C4H14O8P2Zn (C2/c): calculated and measured properties

Volume. Calculations give 9.36 Å³/atom with r2SCAN+rVV10. Measurements give 9.91 Å³/atom (150 K, diffraction).